Simulation summary

Bi$_{24}$O$_{33}$(PO$_4$)$_2$ (P222) was studied in HSE, where its calculated E$_g$ (with SOC) equals 2.47 eV. Within r2SCAN's bands with HSE06's correction to the gap (with spin-orbit coupling), ordered Ga$_{0.5}$Al$_{0.5}$N (P3m1) (temperature: 300, carriers: electrons, doping: 19) is found to have a calculated E$_g$ (with SOC) of 4.24 eV. ZnAlSbTe (R3m) (temperature: 900, carriers: electrons, doping: 19) was studied in r2SCAN's bands with HSE06's correction to the gap (with spin-orbit coupling), where its calculated E$_g$ (with SOC) equals 1.79 eV. Within G0W0@r2SCAN (with r2SCAN's spin-orbit coupling added), K$_2$NaAs (P6$_3$/mmc) (gap: G0W0, wavelength: 589, thickness: 500) is found to have a calculated E$_g$ (with SOC) of 1.02 eV and a calculated lowest direct gap minus fundamental gap (SOC included) of 0.00 eV. Within HSE, ordered CdTe$_{0.875}$S$_{0.125}$ (F$\bar{4}$3m) is found to have a calculated E$_g$ (with SOC) of 1.01 eV. CdAlBiTe (Pca2$_1$) (temperature: 300, bands: hse06, carriers: electrons, doping: 19) was studied in derived from HSE06 and from r2SCAN's bands fitted to HSE06's (with spin-orbit coupling), where its calculated E$_g$ (with SOC) equals 0.45 eV. Within r2SCAN's bands with HSE06's correction to the gap (with spin-orbit coupling), ZnAs (Pbca) (temperature: 600, carriers: electrons, doping: 19) is found to have a calculated E$_g$ (with SOC) of 0.91 eV. In experiments on ZnAs (Pbca), the band gap is 0.9 eV (diffuse reflectance). Within r2SCANh, ordered In$_{0.25}$Ga$_{1.75}$O$_3$ (P$\bar{1}$) is found to have a calculated E$_g$ (with SOC) of 3.78 eV, a mass density of 6.09 g/cm^3 and an energy relative to competing phases of 7 meV per atom. chalcopyrite CuAlS2 (I-42d) (temperature: 600, carriers: electrons, doping: 19) was studied in r2SCAN's bands with HSE06's correction to the gap (with spin-orbit coupling), where its calculated E$_g$ (with SOC) equals 3.13 eV. In the lab, CuAlS2 (chalcopyrite, I-42d) shows a band gap of 3.49 eV (direct). Within r2SCAN's bands with HSE06's correction to the gap (with spin-orbit coupling), chalcopyrite MgSiAs$_2$ (I$\bar{4}$2d) (temperature: 600, carriers: electrons, doping: 19) is found to have a calculated E$_g$ (with SOC) of 1.73 eV. Experimentally, MgSiAs2 (I-42d) has a band gap of 1.83 eV. Within r2SCAN's bands with HSE06's correction to the gap (with spin-orbit coupling), Ca$_6$SnO$_8$ (Fm$\bar{3}$m) (temperature: 300, carriers: electrons, doping: 19) is found to have a calculated E$_g$ (with SOC) of 4.90 eV. SrZnOSe (P6$_3$mc) (temperature: 600, carriers: holes, doping: 19) was studied in r2SCAN's bands with HSE06's correction to the gap (with spin-orbit coupling), where its calculated E$_g$ (with SOC) equals 3.15 eV.